Calculations on RbCu₂I₃ in Pnma, orthorhombic with r²SCAN yield a lattice constant a of 14.18 Å, a lattice constant b of 5.228 Å and a lattice constant c of 11.19 Å. With r²SCAN, we obtain for Mg₂Zr₂Zn in I4/mmm, tetragonal a lattice constant a of 3.152 Å, a lattice constant c of 20.73 Å, a density of 4.781 g/cm³, a mean distance to the nearest neighbour of 2.985 Å and a mean distance from Zn to its 12 nearest neighbours of 2.980 Å. With HSE06, we obtain for Br substituting for F (Br_F) (next to 8 F and 4 La) in trigonal lanthanum trifluoride (1-in-18 replacement) a lattice constant a of 7.392 Å, a lattice constant c of 7.734 Å, a mean distance from the doped site to its 12 nearest neighbours of 2.986 Å and a change in volume per atom of 7.261 %. With r²SCAN, we obtain for Y₃Sc₂AlPN₅ in P1, triclinic (closely spaced impurity pair) a lattice constant a of 6.582 Å, a lattice constant b of 6.724 Å, a lattice constant c of 7.896 Å and a shortest distance between the two P atoms of 2.614 Å. Calculations on Pd substituting for Ta (Pd_Ta) in M-yttrium orthotantalate in C2/c, monoclinic (1-in-4 replacement) with r²SCAN yield a lattice constant a of 6.897 Å, a lattice constant b of 10.91 Å, a lattice constant c of 5.040 Å, a mean distance from the doped site to its 4 nearest neighbours of 1.943 Å and a change in volume per atom of -0.515 %. With r²SCAN, we obtain for Cd substituting for Ga (Cd_Ga) (next to 6 Mg and 3 Sc) in MgScGa in P31m, trigonal (1-in-9 replacement) a lattice constant a of 7.001 Å, a lattice constant c of 4.267 Å, a mean distance from the doped site to its 9 nearest neighbours of 2.857 Å and a change in volume per atom of 1.198 %. Calculations on In₂AlF₅ in C2/c, monoclinic with rVV10 yield a lattice constant a of 11.98 Å, a lattice constant b of 5.850 Å and a lattice constant c of 7.316 Å. Calculations on Al substituting for Sc in wolframite-type ScNbO4 in P2/c (1 in 4) with HSE06 yield a lattice constant a of 4.724 Å, a lattice constant b of 5.633 Å, a lattice constant c of 5.031 Å, a mean distance from the doped site to its 6 nearest neighbours of 1.968 Å and a change in volume per atom of -3.488 %. Calculations on Ga substituting for Ge in GeBiTe3 in P-1 (1 in 6) with PBEsol yield a lattice constant a of 4.225 Å, a lattice constant b of 6.105 Å, a lattice constant c of 11.94 Å and a change in volume per atom of 0.734 %. Calculations on Ga substituting for Ge (Ga_Ge) in SnGe₄SiN₈ in F4̄3m, cubic (6.25% Ga-doped) with r²SCAN yield a lattice constant a of 8.303 Å, a mean distance from the doped site to its 6 nearest neighbours of 2.059 Å and a change in volume per atom of 0.259 %. Calculations on D019 Fe₃Ga with r²SCAN yield a lattice constant a of 5.162 Å and a lattice constant c of 4.226 Å. Measurements on NbIr (P4/mmm) find a = 2.85, c = 3.861 Å (diffraction). With r²SCAN, we obtain for NbIr in P4/mmm, tetragonal a lattice constant a of 2.861 Å and a lattice constant c of 3.869 Å. Calculations on Si substituting for C (Si_C) (site 3 of 3) in TaNb₅C₆ in P3̄m1, trigonal (1-in-24 replacement) with r²SCAN yield a lattice constant a of 3.188 Å, a lattice constant c of 15.63 Å, a mean distance from the doped site to its 6 nearest neighbours of 2.427 Å and a change in volume per atom of 2.071 %. Calculations on Al substituting for Si (Al_Si) (site 1 of 2) in orthorhombic silicon diarsenide (1-in-16 replacement) with r2SCAN+D3(BJ) yield a lattice constant a of 9.968 Å, a lattice constant b of 14.93 Å, a lattice constant c of 3.673 Å, a mean distance from the doped site to its 4 nearest neighbours of 2.444 Å and a change in volume per atom of -1.193 %. With HSE06, we obtain for CsLi₂Br₃ in P4̄m2, tetragonal a lattice constant a of 4.265 Å and a lattice constant c of 10.01 Å. With r²SCAN, we obtain for Al substituting for Zn (Al_Zn) (site 1 of 2) in Mg₂Hg₃Zn₂Te₇ in P1, triclinic (1-in-4 replacement) a lattice constant a of 4.584 Å, a lattice constant b of 10.15 Å, a lattice constant c of 11.10 Å, a mean distance from the doped site to its 4 nearest neighbours of 2.678 Å and a change in volume per atom of 1.497 %.